First-principles data

tetragonal BaLi2O7Ta2 (I4/mmm), +1.5% uniaxial strain along [110] | PBE0@PBE | theoretical smallest direct gap: 5.002 eV
orthorhombic HLiS (Pmc21) | HSE06@PBE | theoretical smallest direct gap: 4.593 eV
cubic O2Ti (Fd-3m), -2.4% biaxial strain in the (001) plane | GFN1-xTB (tight binding) | theoretical smallest direct gap: 3.153 eV; vs observed: unstrained O2Ti (anatase, I41/amd): smallest direct gap = 3.5 eV
RbK5Cl6 (C2/m) | PBE0 | theoretical smallest direct gap: 7.351 eV
ZrI4 (C2/c), -0.75% biaxial strain in the (001) plane | PBE0@PBE | theoretical smallest direct gap: 3.537 eV
orthorhombic HfO8Ti2Zr (C222) | DFT-r2SCAN | theoretical smallest direct gap: 2.563 eV
HfZrO4 (Cmmm), at 8 GPa | HSE06@PBE | theoretical smallest direct gap: 5.774 eV
trigonal ordered ZnS0.5Se0.5 (P3m1) | HSE06@PBE | theoretical smallest direct gap: 2.496 eV
monoclinic O2Zr (C2/m) | DFT-PBE | theoretical smallest direct gap: 4.542 eV; vs observed: O2Zr (monoclinic, P21/c): smallest direct gap = 5.3 eV (electron energy loss spectroscopy)
orthorhombic K3Nb2O9Ta (Cmmm), +1.6% biaxial strain in the (001) plane, other dimensions held | DFT-PBEsol | theoretical smallest direct gap: 1.822 eV
rhombohedral AsB6N5 (R32) | DFT (LDA) | theoretical smallest direct gap: 1.552 eV
rhombohedral Li7O6Ta (R3) | DFT-r2SCAN | theoretical smallest direct gap: 5.308 eV
monoclinic Hf2Li6O7 (C2/c), -2.4% uniaxial strain along [100] | DFT-PBE | theoretical smallest direct gap: 4.481 eV
ordered WS1.5Se0.5, 2D sheet, +3% biaxial strain in its plane | DFT-HSE06 | theoretical smallest direct gap: 2.017 eV
tetragonal Hf2O6PbSr (I-42m) | SCAN | theoretical smallest direct gap: 3.840 eV
tetragonal SiS2 (I-42d) | HSE06@PBE | theoretical smallest direct gap: 3.848 eV
AlB5N6 (Amm2) | PBE0@PBE | theoretical smallest direct gap: 5.160 eV
BiScO3 (P3m1) | GW (G0W0 from PBE) | theoretical smallest direct gap: 1.897 eV
LiSiNO (Pca21) | HSE06@PBE | theoretical smallest direct gap: 7.069 eV
triclinic GeO8Si2Sn (P1) | HSE06@PBE | theoretical smallest direct gap: 4.817 eV
Mo2SeTe3 (P3m1) | HSE06@PBE | theoretical smallest direct gap: 1.266 eV
Sr2AlSbO6 (Fm-3m), +2.25% uniaxial strain along [110], other dimensions held | HSE06@PBE | theoretical smallest direct gap: 3.349 eV
cubic perovskite CsF3Pb, -0.5% uniaxial strain along [111] | PBE+D3(BJ) | theoretical smallest direct gap: 2.788 eV
calcite-type NNaO3, -0.75% biaxial strain in the (0001) plane | HSE06@PBE | theoretical smallest direct gap: 5.499 eV